First-principles data

| Compound | Space group | Case | lab value | Functional | Remark | Result |
|---|---|---|---|---|---|---|
| W3VS4Te4 | P3m1 | - | - | rVV10 | - | formation energy -0.28 eV/atom |
| TiNi4Au intermetallic | F-43m | - | - | DFT-HSE06 | - | theoretical band gap 0.00 eV |
| SnCdSSe | P2/m | - | - | HSE03 | - | theoretical smallest direct gap 0.548 eV; median energy of the optical transitions 3.424 eV |
| C5H5ClIAs | P21/m | at 1 GPa | - | rVV10 | doubtful | mean electron effective mass 1.55 m_e |
| Ni4Zr3Ge2Si2 | Immm | - | - | r2SCAN-L | - | density of states within about 0.4 eV of the Fermi level 0.406 states/eV per atom |
| NbZnGa intermetallic | P63/mmc | - | - | DFT-r2SCAN | - | formation energy -0.17 eV/atom |
| lead gold fluoride PbAuF5 | P-1 | - | - | SevenNet-0 (machine-learned potential) | doubtful: it relaxed to a cell whose proportions differ from the given one's by over 8%; without LO-TO splitting | highest zone-center phonon frequency 488 cm-1 |
| In4ZnP4Te | R3m | - | - | DFT-PBEsol | - | theoretical smallest direct gap 0.404 eV |
| μ-phase Fe6Ta7 | - | - | - | DFT-PBEsol | - | net magnetic moment 0.50 μB/atom |
| TaMn2In intermetallic | P4/mmm | FM | - | DFT-PBEsol | - | lattice constant a 3.145 Å; lattice constant c 5.988 Å; density 11.38 g/cm³; mean distance to the nearest neighbour 2.644 Å |
| hafnium zirconium niobium sulfide Hf2Zr2NbS10 | P3m1 | under biaxial strain of +0.5% in the (0001) plane | - | rev-vdW-DF2 | - | density of states within about 0.4 eV of the Fermi level 0.217 states/eV per atom; energy relative to the unstrained cell 0.553 meV/atom; mean in-plane stress, positive in tension 0.803 GPa |
| Bi2SbAsS6Se2 | P1 | on the lattice of In2SbAsS6Se2 | - | TASK | - | theoretical band gap 2.26 eV |
| Ge2MnTe4 | R-3m | under biaxial strain of +1.5% in the (0001) plane | - | rev-vdW-DF2 | - | density of states within about 0.2 eV of the Fermi level 0.515 states/eV per atom; spin polarisation near the Fermi level 22.91 %; largest spin moment on one atom 3.335 μB; mean in-plane stress, positive in tension 1.084 GPa |
| HfIr3 intermetallic | Pm-3m | - | bulk modulus 297.9 GPa (sound velocity) | DFT-PBEsol | - | bulk modulus 307 GPa |
| C3Cl3N3 | C2/c | - | - | r2SCAN+D3(BJ) | - | hole mass (harmonic mean over directions) 1.571 m_e |
| Hf6ZnBi2 intermetallic | P-62m | - | - | DFT-r2SCAN | - | volume 21.8 Å³/atom |
| Tl2CaSe2O8 | R-3m | - | - | r2SCAN+rVV10 | - | volume 15.4 Å³/atom |
| Ba3Bi2P4 | C2/c | - | - | DFT-PBEsol | - | volume 31.3 Å³/atom |
| Sn2Mg2SiO8 | C2/m | - | - | DFT-r2SCAN | - | mean distance from the Mg site to its 6 nearest neighbours 2.116 Å |
| GeSn3TeSe3 | Immm | - | - | DFT-PBEsol | - | volume 26.2 Å³/atom |
| MgBa2SeO6 | Fm-3m | under biaxial strain of +1.2% in the (001) plane | - | DFT-HSE06 | - | theoretical band gap 2.50 eV |
| vanadium(II) selenide | Cmcm | uniaxially strained by +3% along [010] | unstrained VSe (P63/mmc): volume 16.59 Å³/atom (diffraction) | MACE-MPA-0 (machine-learned potential) | doubtful: it relaxed to a cell whose proportions differ from the given one's by over 8% | volume 18.0 Å³/atom |
| Ca3Al3Sn2VO14 | P321 | - | - | DFT-r2SCAN | doubtful | hole mass (harmonic mean over directions) 1.924 m_e |
| sodium aluminum hydride Na2AlH5 | P4/mmm | - | - | r2SCAN+rVV10 | - | volume 11.8 Å³/atom |